Hf2Hg (I4/mmm): calculated and measured properties

### Lattice constant c
| source | value | notes |
|---|---|---|
| expt. | 11.496 Å | - |
| PBEsol | 11.59 Å | calculated |

### Lattice constant a
| source | value | notes |
|---|---|---|
| expt. | 3.345 Å | MoSi2 type |
| PBEsol | 3.292 Å | calculated |